| formula | symmetry | case | functional | remark | result | experiment |
|---|---|---|---|---|---|---|
| Ga2BiSbS8 | Cmmm, no. 65 | - | DFT-PBEsol | - | lowest optical phonon at the zone centre (negative if imaginary) -103.0 cm⁻¹ | - |
| BaCu2BP | I4mm | - | r²SCAN+D3(BJ)-ATM | - | density of states within about 0.2 eV of the Fermi level 0.423 states/eV per atom | - |
| Pd5Ag4 | I4/mmm, no. 139 | - | DFT-PBEsol | - | volume 15.4 Å³/atom | - |
| Ge3S5Se | R3, no. 146 | - | rVV10 | - | bulk modulus 40 GPa | - |
| InGa2B2Sb5 | R3m | - | DFT-PBEsol | - | bulk modulus 60 GPa | - |
| NaLiTeO4 | I-4, no. 82 | - | PBEsol+D3 | doubtful: it relaxed to a cell whose proportions differ from the given one's by over 8%; without LO-TO splitting | highest zone-center phonon frequency 785 cm-1 | - |
| MnPd5P | P4/mmm, no. 123 | with the lattice vectors of MnNi5P | HSE12 | - | theoretical band gap 0.00 eV | - |
| vanadium pentafluoride | Cc, no. 9 | at 2 gigapascals | MACE-MPA-0+D3(BJ) (machine-learned potential) | - | volume 15.0 Å³/atom | VF5 (Pnma) at ambient pressure: volume 14.16 Å³/atom (diffraction) |